Calculated properties

HISS+SOC run on BeCd4S5 (space group I-4) finished: calculated lowest direct band-gap energy E_dir = 3.049 eV
GGA-PBEsol run on Ga2In2As3Sb (space group P3m1), under an applied pressure of 1 GPa finished: atomic volume = 26.4 Å³/atom
MS-PBEl run on RhRuTi2 (space group Fm-3m) finished: atomic volume = 14.6 Å³/atom
r2SCAN+D3(BJ) run on SiO2 (space group C2221), +4.5% uniaxial deformation along [001], cell otherwise fixed (remark: doubtful: the cell's symmetry or starting geometry may have kept it from a lower structure) finished: lowest zone-center optical phonon frequency (negative if imaginary) = -28.40 cm^-1, mean high-frequency relative permittivity = 2.139; vs experimental value: unstrained SiO2 (amorphous): electronic permittivity = 2.25
LDA run on Ga4Se3S2 (space group C2/m) (remark: doubtful: it includes the strain energy of another functional's geometry) finished: ΔHf = -0.52 eV/atom
HSE run on TiW6 (space group R-3m) finished: ΔHf = -0.06 eV/atom
HISS run on Zn6Te5Se (space group Cm) finished: calculated Eg = 2.23 eV
TASK run on cubic BaF2, relaxed from C2/m finished: calculated Eg = 9.77 eV; vs experimental value: band gap = 10.5 eV